First-principles data

According to DFT (PBEsol), rhombohedral ordered Ca3Mo0.5W0.5O6 [R-3] (+3% uniaxial strain along [11-20]) has a calculated direct gap Eg,dir of 2.761 eV.

At the PET-OMAD-S (machine-learned potential) level, tetragonal InZn2Sb2 [I4/mmm] shows a cell volume per atom of 23.7 Å³ per atom.

At the DFT (PBEsol) level, Bi-IV (-2.25% biaxial strain in the (010) plane, other dimensions held) shows a density of electronic states g(E) within roughly 0.2 eV on either side of the Fermi level of 0.534 states/eV per atom, a total energy per atom referenced to zero strain of 12.66 meV per atom and a mean in-plane stress (negative in compression) of -3.162 GPa.

At the HSE06+D3 level, fluorite-type SrCl2 [Fm-3m] shows a calculated direct gap Eg,dir of 6.831 eV and an energy relative to the P63/mmc phase of -180.8 meV per atom. Experiment gives it a band gap of 7.5 eV (Cl K and L2).

According to DFT-LDA, tetragonal CoLa2MgC [P4/mmm] has a cell volume per atom of 20.5 Å³ per atom.

According to r2SCAN meta-GGA, rhombohedral SnSi5 [R32] has a shear sound speed (polycrystalline) of 4.215 km s⁻¹ and a Debye temperature from elastic constants of 494.9 K.

At the DFT-LDA level, tetragonal MnBaSb2 [P4/nmm] (on the lattice of SrMnSb2) shows a net spin moment of 0.00 μ_B/atom.

According to PET-OMAD-S (machine-learned potential), orthorhombic PdNiY2As2 [Pmc21] (-0.8% uniaxial strain along [010]) has a total energy per atom referenced to zero strain of 0.500 meV per atom and an applied uniaxial stress (σ > 0 for tension) of -1.098 GPa.

At the DFT (PBEsol) level, LaSiO [C2/m] shows a crystallographic density Dx of 5.152 g/cc, a ⟨dNN⟩ of 2.394 Å, an a of 6.821 Å, a b of 3.940 Å, a cell parameter along the c axis of 9.068 Å and a ∠(a, c) of the conventional cell of 104.5 deg.

At the mBEEF level, tetragonal FeLuC2 [P4/nmm] shows a density of electronic states g(E) within roughly 0.2 eV on either side of the Fermi level of 0.409 states/eV per atom, a spin polarization ratio near the Fermi energy of -29.86 % and a largest local magnetic moment (spin contribution) of 1.999 Bohr magnetons.

At the r2SCAN meta-GGA level, orthorhombic BiLa2Te [Cmme] shows a cell volume per atom of 35.6 Å³ per atom.

According to DFT (PBEsol), tetragonal CuMn4Hf5 [P4/mmm] (+2.4% uniaxial strain along [110], other dimensions held) has a net spin moment of 0.20 μ_B/atom.

According to HSE06 hybrid DFT, tetragonal Co4WNb5 [P4/mmm] (+1.5% uniaxial strain along [001], other dimensions held) has a density of electronic states g(E) within roughly 0.2 eV on either side of the Fermi level of 0.690 states/eV per atom, a total energy per atom referenced to zero strain of 4.056 meV per atom and an applied uniaxial stress (σ > 0 for tension) of 5.771 GPa.

According to r2SCAN meta-GGA, orthorhombic Ru7Ni2 [Immm] has a ΔEf of 0.14 eV/atom.

At the HSEsol level, cubic AlNiPtRu [F-43m] shows a cell volume per atom of 13.0 Å³ per atom.

At the rSCAN level, rhombohedral YBO3 [R-3c] shows a calculated direct gap Eg,dir of 5.800 eV.